Computed values

Calculations on HfTiSe$_{2}$Te$_{2}$ in #10 (-2% [010] uniaxial strain) with LDA yield an electronic density of states near the Fermi level (within about 0.2 eV) of 0.310 states/eV per atom, an energy difference ΔE with respect to the unstrained lattice of 2.344 meV/atom and an applied uniaxial stress (σ > 0 for tension) of -1.360 GPa. With LDA, we obtain for monoclinic GaTe in C2/m a calculated band-gap energy of 0.9 eV. As measured, it has a band gap of 1.66 eV (monoclinic layered, photoluminescence). Calculations on ZrAuAg$_{2}$ in #139 with PBEsol yield an E$_{form}$ of -0.2 eV per atom. Calculations on Na$_{3}$Li$_{5}$Te$_{4}$ in #215 with PET-OMat-S (machine-learned potential) yield a polycrystalline shear modulus in the Voigt-Reuss-Hill approximation of 10.21 GPa, an E$_{Hill}$ of 26.68 GPa, a frequency of the highest optical mode at Γ in the computed cell of 311.6 cm^-1, a ΔE$_{mix}$ vs. Fm-3m Li$_{2}$Te and Fm-3m Na$_{2}$Te of 41.78 meV/atom, a ν (Hill average) of 0.306 and a longitudinal wave velocity of the polycrystalline aggregate of 3.405 km s⁻¹. Calculations on Sb$_{2}$Al$_{2}$PAs$_{3}$ in #160 with LDA yield an E$_{form}$ of 0.0 eV per atom. With QSGW, we obtain for In$_{3}$BP$_{4}$ in #25 a calculated band-gap energy of 1.3 eV. Calculations on AuAg in #59 with mBEEF yield an E$_{form}$ of -0.1 eV per atom. As measured, Ag0.5Au0.5 (alloy, Fm-3m) has a formation enthalpy of -0.95 kcal/mol (solid solution). Calculations on Rb$_{2}$CdF$_{4}$ in #139 ((001) plane strained biaxially by +1.6%, remaining dimensions unchanged) with PBEsol yield an energy difference ΔE with respect to the unstrained lattice of 2.754 meV/atom and a ⟨σ$_{∥}$⟩ (tension positive) of 1.369 GPa. Calculations on NaLiBe$_{2}$Sb$_{2}$ in #164 with optB86b-vdW yield an electron effective mass of 0.34 m_0. Calculations on In$_{3}$Ga$_{2}$B$_{2}$P$_{7}$ in #160 with LDA (remark: doubtful: it includes the strain energy of another functional's geometry) yield an E$_{form}$ of 0.0 eV per atom. With r2SCAN+SOC, we obtain for PtAg3 in Pm-3m (+2% biaxial strain in the (111) plane) a volume per atom of 17 Å3/atom. With r2SCAN, we obtain for InBPSb in R3m an E$_{form}$ of 0.2 eV per atom. Calculations on YScSe$_{2}$ in #166 with HISS yield an electronic density of states near the Fermi level (within about 0.2 eV) of 0.451 states/eV per atom and an avg. Fermi velocity v$_{F}$ of 7.446 10⁵ m/s. With AM05, we obtain for Ag2CdSnS4 in Pm (+3% uniaxial strain along [100]) a calculated band-gap energy of 0.0 eV. Calculations on Cr$_{4}$Pd in #69 with HSE06 yield a volume per atom of 12 Å3/atom. Calculations on Ga$_{5}$P$_{2}$As$_{2}$Sb in #119 with GFN1-xTB (tight binding) yield a B$_{0}$ of 61 GPa.